tetragonal Hf3Ge2 (hafnium germanide) (No. 127), (101) slab, 9.7 Å film by HSE → theoretical band gap 0.00 eV [expt.: bulk Hf3Ge2 (P4/mbm): band gap = 0 eV (metallic, no gap)]